DFT results

- YAuSTe (R$\bar{3}$m): DFT (PBEsol) ΔE$_f$ -1.08 eV per atom
- La2Co2GeSi (P4mm): hybrid DFT (HSE06) (remark: doubtful: it relaxed to a cell whose proportions differ from the given one's by over 8%) ΔE$_f$ -0.74 eV per atom
- NaBeN (Cmce): PET-OMat-S (machine-learned potential) ΔE$_f$ -0.65 eV per atom
- hexagonal niobium diboride: PET-MAD-S 1.6 (machine-learned potential) ΔE$_f$ -0.78 eV per atom [measured: formation enthalpy -255.9 kJ/mol, or -0.8841 eV/atom (298 K, fluorine bomb calorimetry)]
- LaIr2B2N (I4/mmm): DFT (r2SCAN) ΔE$_f$ -1.05 eV per atom
- SrTi$_2$Pt$_2$ (I4/mmm): MS1 (remark: doubtful: it includes the strain energy of another functional's geometry) ΔE$_f$ -0.79 eV per atom
- Ti$_2$Ag$_2$Cu$_2$InAl (P$\bar{4}$m2): r2SCAN+rVV10 ΔE$_f$ -0.11 eV per atom
- Ag$_3$In$_2$Ge (P6/mmm): DFT-LDA ΔE$_f$ 0.13 eV per atom
- NbW$_2$MoB$_4$ (Amm2): MS-PBEl ΔE$_f$ -0.49 eV per atom
- Ti$_2$SSe$_2$Te (P3m1): hybrid DFT (HSE06) (remark: doubtful: it includes the strain energy of another functional's geometry) ΔE$_f$ -1.22 eV per atom
- ZnCdTi4O10 (Amm2): optB86b-vdW (remark: doubtful: it includes the strain energy of another functional's geometry) ΔE$_f$ -2.69 eV per atom
- W$_2$V$_2$SSe$_7$ (P3m1): DFT-LDA (remark: doubtful: it includes the strain energy of another functional's geometry) ΔE$_f$ -0.67 eV per atom